DFT results

B2 RuAl (Pm-3m) by DFT-r2SCAN → ZPE-induced relative change in equilibrium volume 0.46 % of volume, V(300 K) 13.38 Å^3/atom, mass density at 300 K 7.95 g cm⁻³, static bulk modulus 220 GPa, bulk modulus at 0 K 217 GPa, bulk modulus at 300 K 213 GPa; vs expt.: volume = 13.39 Å³/atom (diffraction), density = 7.95 g/cm³ (B2), bulk modulus = 208 GPa
CaCu2O3 (Cmmm) by r²SCAN and HSE06 → centre of the most intense infrared absorption band 555 cm^-1, band strength A of the most intense IR absorption 1108 km/mol, sum of infrared (IR) band intensities 3399 km/mol, highest polar longitudinal optical phonon frequency 713 cm^-1